At the GGA-PBEsol level, Si3C (Imm2, no. 44) shows a D(E) averaged from about 0.2 eV below to about 0.2 eV above EF of 0.190 states/eV per atom.
According to HSE, Mg6Ag2Pd (P-3m1) has a D(E) averaged from about 0.2 eV below to about 0.2 eV above EF of 0.264 states/eV per atom.
At the r²SCAN level, NiAl (P213) shows a D(E) averaged from about 0.2 eV below to about 0.2 eV above EF of 0.335 states/eV per atom, a Voigt–Reuss–Hill shear modulus of 91.29 GPa, an aggregate Young's modulus Y (VRH) of 232.2 GPa, a second-order elastic constant C11 of 311.7 GPa, a second-order elastic constant C12 of 98.70 GPa and a second-order elastic constant C44 of 82.35 GPa. Measurements on NiAl (Pm-3m) find a shear modulus of 71.5 GPa (polycrystal, 295 K). Measurements on NiAl (Pm-3m) find a Young's modulus of 190 GPa.
According to r2SCAN+SOC, TaPbP (P4/nmm, no. 129) has a D(E) averaged from about 0.2 eV below to about 0.2 eV above EF of 0.406 states/eV per atom.
At the r²SCAN level, TiNbMo4 (P-3m1) shows a D(E) averaged from about 0.2 eV below to about 0.2 eV above EF of 0.745 states/eV per atom.
At the r²SCAN level, CaLa2Te3 (P-3m1, no. 164) (+3.6% shear strain between [0001] and [1-100]) shows a D(E) averaged from about 0.2 eV below to about 0.2 eV above EF of 0.449 states/eV per atom, an E_strain of 5.720 meV/atom and a shear component of the stress tensor of 1.523 GPa.
According to HSE, HgSnSe (Cmme) has a D(E) averaged from about 0.2 eV below to about 0.2 eV above EF of 0.092 states/eV per atom.
According to LAK, CoNi2In3 (P4/mmm, no. 123) has a D(E) averaged from about 0.2 eV below to about 0.2 eV above EF of 0.387 states/eV per atom, a spin polarization ratio near the Fermi energy of -19.81 % and a largest local spin magnetic moment μ_spin of 1.463 μB.